MgCu$_2$GeTe$_4$ (I$\bar{4}$2m, no. 121) was studied in r²SCAN+rVV10 (remark: no self-trapped carrier was found), where its self-trapping energy E$_{ST}$ of a hole equals 0.00 eV. Within DFT (r2SCAN), In$_3$Se$_4$ (C2/m, no. 12) is found to have a volumetric mass density of 5.66 g cm⁻³, an energy relative to the most stable decomposition products of 45 meV per atom and a cohesion energy of 3.12 eV per atom. Within r²SCAN (on a learned potential's structures, which DFT didn't relax again where its forces were small, with any size correction from that potential's own relaxations), brownmillerite In$_2$Sr$_2$O$_5$ (Ima2, no. 46) (ion: Cu, by: interstitial, directions: 1) is found to have an interstitial Cu migration barrier along the lowest-energy path of 0.45 eV. Within RPBE, Ni$_4$Ca$_2$Ge$_3$P (P4mm, no. 99) is found to have a DFT-RPBE adsorption energy E$_{ads}$ of H of 0.10 eV. Zn$_2$AcSr (Fm$\bar{3}$m, no. 225) was studied in DFT (r2SCAN), where its heat of formation equals -0.24 eV per atom. Within an estimate of Ce³⁺'s light (r²SCAN+U ΔSCF and a learned potential's force constants), Hf$_7$CaO$_{15}$ (P1, no. 1) is found to have an estimated Ce³⁺ Stokes shift of 0.72 eV and a predicted full width at half maximum of each of the two Ce³⁺ emission sub-bands at room temperature of 353 meV. Within DFT (r2SCAN), BaCu2In5 (Immm) is found to have a G-modulus of 31 GPa and an elastic modulus of 79 GPa. Within DFT (r2SCAN), Pb$_2$K$_2$Ge$_2$O$_7$ (P$\bar{3}$, no. 147) is found to have an average volume per atom of 17.7 Å³/atom. Ba3O (Cmme) was studied in DFT (r2SCAN), where its heat of formation equals -1.38 eV per atom. Within r²SCAN+rVV10, Sn$_{16}$In$_{31}$NiSe$_{16}$ (P2, no. 3) is found to have a bulk modulus K of 42 GPa. The (110) surface of AlIr$_5$Mg$_2$B$_2$ (P4/mbm, no. 127) was studied in DFT (r2SCAN), where its CO adsorption energy (r2SCAN) equals -2.34 eV. Te-site Sn in ordered Cd$_{0.5}$Zn$_{0.5}$Te (I$\bar{4}$2d, no. 122) was studied in r²SCAN+rVV10, against HSE06's band edges, where its E$_C$ − E$_D$ equals 1.38 eV, its energy of the defect's acceptor level (E$_{VBM}$ = 0) equals 0.83 eV and its energy separation between the deepest defect level and the nearest band edge equals 0.83 eV. VGa$_2$O$_4$ (Imma, no. 74) was studied in r²SCANh, where its largest atomic magnetic moment equals 2.15 μB and its μ$_{0M}$ equals 0.00 T. ZrSc$_3$N$_4$ (Cmmm, no. 65) was studied in DFT (r2SCAN), where its average volume per atom equals 11.5 Å³/atom. Within DFT (r2SCAN), the (310) surface of Zr$_4$ScN$_4$ (I4/m, no. 87) (remark: on (310), with the saddle 0.12 eV below the gas) is found to have a r2SCAN activation energy for NH$_3$ dissociation from the gas phase of 0.00 eV. The (101) surface of γ-TiAl (P4/mmm) was studied in RPA, on RPBE's structures, where its CO adsorption energy E$_{ads}$ calculated within the random-phase approximation (RPA) equals -1.32 eV. The (001) surface of BaNi2Zn (Pmma) (no spin) was studied in DFT (r2SCAN), where its WF equals 2.19 eV. Within r²SCAN+rVV10, Ta4MoS10 (Cm) (remark: the magnetic order is undecided) is found to have a largest atomic magnetic moment of 0.33 μB, a μ$_{0M}$ of 0.08 T, an abs((N_↑ − N_↓)/(N_↑ + N_↓)) at E$_F$ of 39 % and a magnetic energy difference ΔE = E$_{other}$ − E$_{FM}$ (lowest-energy other order) of 0.0 meV per magnetic atom. Within r²SCAN+rVV10, the (111) surface of N$_6$S$_5$ (pentasulfur hexanitride) (C2/c, no. 15) is found to have a surface energy of 0.17 J/m2. PtZrGe$_2$ (P4/nmm, no. 129) (elements: metals) was studied in DFT (r2SCAN), where its E$_{form}$ of the lowest-energy stoichiometric antisite pair equals 0.39 eV. Within RPBE, the (110) surface of Bi$_2$MnTi$_4$ (I4/mcm, no. 140) is found to have a DFT-RPBE adsorption energy E$_{ads}$ of O of -2.383 eV. The (110) surface of MgDy$_2$Si$_2$ (P4/mbm, no. 127) was studied in DFT (r2SCAN), where its surface energy equals 1.49 J/m2. Within DFT (r2SCAN), the (110) surface of Heusler SnPd$_2$Dy is found to have a WF of 3.49 eV. The (10-17) surface of Ta5W2 (R-3m) was studied in DFT (r2SCAN), where its surface energy equals 2.86 J/m2.